| crystal | symmetry | case | measured | method | remark | result |
|---|---|---|---|---|---|---|
| Ba2Au3Sb3O8 | R32 | at 5 GPa | - | PW91 | - | mean atomic volume 15.9 Å^3/atom |
| tetragonal Ga₁₆Rh₃Eu₄ | P4/mmm | - | - | PBE+U | - | computed k-mesh bandgap (can be wider than the actual bandgap, values under 0.1 eV given as 0) 0.00 eV |
| tetragonal In₂Ni | I4/mmm | - | - | SevenNet-0 (machine-learned potential) | - | mean atomic volume 19.0 Å^3/atom |
| rhombohedral Si₅C₃Ge₂ | R3m | - | - | PBE | doubtful: it includes the strain energy of another functional's geometry | ΔHf 0.44 eV per atom |
| rhombohedral BiNaTe₂ | R3̄m | - | - | PBE | doubtful: it includes the strain energy of another functional's geometry | ΔHf -0.54 eV per atom |
| orthorhombic LiNa₅S₆ | Amm2 | (001)-plane biaxial strain: -1.5% | - | PET-OMat-S (machine-learned potential) | - | mean atomic volume 21.5 Å^3/atom |
| gamma-Si₃N₄ | - | (001)-plane biaxial strain: +1.5% | Si3N4 (amorphous): electron mass 0.5 m_e (film, approximate value) | PBEsol | - | me* 0.38 m_0 |
| cubic VLaO₃ | Pm3̄m | - | - | PBEsol | not the ground state | ΔHf -3.02 eV per atom |
| orthorhombic Pd₃Pt₃Fe₂ | Cmmm | at 20 gigapascals | - | EAM (force field) | - | mean atomic volume 12.9 Å^3/atom |
| zinc-blende GaP | F-43m | - | volume 20.24 Å³/atom (diffraction) | MACE-MPA-0 (machine-learned potential) | - | mean atomic volume 20.9 Å^3/atom |
| K2CoGe2O6 | C2221 | - | - | PBE+U | - | cell parameter a 6.542 angstrom; length of lattice vector b 9.996 angstrom; c-axis lattice parameter 10.95 angstrom |
| KIn2Ga | F-43m | - | - | PBEsol | - | computed energy gap 0.00 eV |